Calculated properties

Compound; Symmetry; Case; Method; Cell volume per atom [A^3/atom]; experiment
W6AlSiC4; P-6m2; [1-100] axis strained uniaxially by -1%; MACE-MPA-0 (machine-learned potential); 12.0; -
Cs2PbSnBr6; Fm-3m; [001] axis strained uniaxially by +0.8%; r2SCAN; 40.9; -
TiNbGe2; Cmmm; -; PBE; 16.8; -
Co2NiIn; I4/mmm; (001) biaxial strain, ε = -1.2%; PET-OMat-S (machine-learned potential); 13.0; -
CuBiOTe; P4/nmm; -; CHGNet 0.3.0 (machine-learned potential); 19.9; -
Pt3In5Al; P3m1; -; PBEsol; 20.8; -
BaLaBi2Sb2; Cm; -; PBE; 36.0; -
InGa3Al2N6; Cm; (001) biaxial strain, ε = -1%; PET-OMAD-S (machine-learned potential); 11.5; -
InBN2; R3m; external pressure of 5 GPa; AM05; 10.3; -
AsGaSe2Te; R3m; -; PBE+D3(BJ); 23.6; -
chalcopyrite CuAlSe2; I-42d; -; PBE; 22.5; volume 21.54 Å³/atom (diffraction)
alpha-cristobalite SiO2; P41212; +1.2% biaxial strain in the (001) plane; BKS (force field); 13.5; unstrained SiO2 (P41212): volume 14.35 Å³/atom (diffraction)
B1 LaAs; -; [110] axis strained uniaxially by +1.5%; MACE-MPA-0 (machine-learned potential); 30.1; unstrained LaAs (Fm-3m): volume 28.72 Å³/atom (diffraction)
Ni8GeSi7; Pm; -; r2SCAN; 12.1; -
Ir2PtCuAl4; Pm; [100] axis strained uniaxially by +2%; PBE; 14.5; -
Cu2InGaS4; I-4; -; PBE; 20.5; -
CrHfN2; P4/mmm; -; r2SCAN; 10.6; -
HT-clinoenstatite MgSiO3; -; [001] axis strained uniaxially by -1%; PBE; 11.2; unstrained MgSiO3 (Pbca): volume 10.42 Å³/atom (diffraction)
NiB; Pm-3m; -; PBE; 8.0; NiB (Cmcm): volume 8.02 Å³/atom (diffraction)
Ti2Rh; I4/mcm; -; revTPSS; 16.0; -
V2O5; Cm; -; PBE; 12.6; V2O5 (Pmmn): volume 12.65 Å³/atom (diffraction)
K6ZnSe4; P63mc; external pressure of 1.5 GPa; r2SCAN; 30.4; -
B2S3; R-3c; -; LDA; 16.7; B2S3 (P21/c): volume 20.04 Å³/atom (diffraction)
In2AlSb3; Imm2; -; PBE+D3; 33.7; -